Q: What does r2SCAN give for LaNbO3 (P1)?
A: The volume per atom is 14.3 Å3/atom.

Task: estimate the r2SCAN result for Ni4AlSi3 (Pm, No. 6).
Answer: volume per atom 12.1 Å3/atom

Q: What does r2SCAN give for Y2O3 (P6122, No. 178)?
A: The volume per atom is 20.5 Å3/atom.
As measured, Y2O3 (Ia-3) has a volume of 14.89 Å³/atom (diffraction).

Task: estimate the r2SCAN+rVV10 result for ZrSnS4 (P63/mmc).
Answer: volume per atom 22.7 Å3/atom

Task: estimate the r2SCAN+rVV10 result for MgAuInSe2 (Pccm).
Answer: volume per atom 25.3 Å3/atom

Q: What does r2SCAN+rVV10 give for ScS2 (C2/c, No. 15)?
A: The volume per atom is 21.6 Å3/atom.

Q: What does r2SCAN give for NiIn4C2 (P-3, No. 147)?
A: The volume per atom is 19.3 Å3/atom.

Q: What does r2SCAN give for MoCoPt2 (I4/mmm, No. 139)?
A: The volume per atom is 14.3 Å3/atom.

Q: What does r2SCAN give for W2Re3C (P-6m2)?
A: The volume per atom is 13.6 Å3/atom.

Task: estimate the r2SCAN result for K3LiGe4 (Pnma, No. 62).
Answer: volume per atom 30.8 Å3/atom

Task: estimate the r2SCAN+rVV10 result for Zr2MoO7 (P-1, No. 2).
Answer: volume per atom 12.1 Å3/atom

Task: estimate the r2SCAN result for brezinaite (Cr3S4) (C2/m, No. 12).
Answer: volume per atom 16.7 Å3/atom
In experiments on Cr3S4 (C2/m), the volume is 15.71 Å³/atom (diffraction).

Task: estimate the r2SCAN result for Ba2Ag(PO4)2 (P21/c, No. 14).
Answer: volume per atom 15.8 Å3/atom

Task: estimate the r2SCAN result for GaMo3N5 (Cmcm, No. 63).
Answer: volume per atom 10.4 Å3/atom

Q: What does r2SCAN+rVV10 give for MgRu2Te5 (P21, No. 4)?
A: The volume per atom is 24.4 Å3/atom.

Q: What does r2SCAN+U give for CoRh3O6 (R3m, No. 160)?
A: The volume per atom is 11.0 Å3/atom.